r2SCAN meta-GGA run on Nb3ZrO8 (Cmmm) (remark: doubtful) finished: density of states within about 0.4 eV of the Fermi level = 0.839 states/eV per atom
EAM (force field) run on TiMo2 (Fmmm), -2% uniaxial strain along [010] finished: volume = 16.0 Å³/atom
PBE0@PBE run on WSe2 (tungsten diselenide), sheet, on the lattice of WS2 finished: ionization potential = 5.55 eV
GGA-PBEsol run on YSc2Al2N5 (R-3m, No. 166) finished: formation energy = -1.60 eV/atom
GGA-PBEsol run on 1T-Li2MnO2, +1% uniaxial strain along [0001] (remark: without LO-TO splitting) finished: highest zone-center phonon = 569 cm-1
GFN1-xTB (tight binding) run on WSSe (Pm), -2.4% biaxial strain in the (001) plane finished: volume = 17.1 Å³/atom
GGA-PBE run on TeMoO6 (P4mm) finished: bulk modulus = 159 GPa
GGA-PBEsol run on SnGe2SiO8 (C2/m), -0.5% uniaxial strain along [001] finished: volume = 9.6 Å³/atom
PBE+D3(BJ) run on orthorhombic tridymite (silica) (C222_1, No. 20), +2.4% biaxial strain in the (001) plane, other dimensions held finished: computed smallest direct gap = 5.661 eV [observed: unstrained SiO2 (P42/mnm): optical gap = 8.75 eV (single crystal, 290 K, optical absorption threshold)]
GGA-PBE run on ZnTiH6 (R-3m, No. 166), at 20 GPa finished: density of states within about 0.2 eV of the Fermi level = 0.168 states/eV per atom
r2SCAN meta-GGA run on cubic ScPb2TaO6 (Fm-3m) finished: volume = 13.5 Å³/atom
MACE-MPA-0 (machine-learned potential) run on HfNb3O8 (Immm), +3.6% biaxial strain in the (010) plane finished: energy relative to the unstrained cell = 40.78 meV/atom, mean in-plane stress, positive in tension = 14.00 GPa
PW91 run on Mg4SSe2Te (Pmm2, No. 25) finished: formation energy = -1.24 eV/atom
Tersoff (force field) run on GeSi5 (Imm2), at 4 GPa finished: lowest optical phonon at the zone centre (negative if imaginary) = 168.2 cm⁻¹
PET-MAD-S 1.6 (machine-learned potential) run on zinc-blende gallium bismuthide finished: bulk modulus = 43 GPa
r2SCAN meta-GGA run on Ta2O5 (tantalum pentoxide) (Pmm2, No. 25), +2% biaxial strain in the (001) plane, other dimensions held finished: computed band gap = 2.27 eV [observed: unstrained Ta2O5 (phase not stated): band gap = 4.2 eV (300 K)]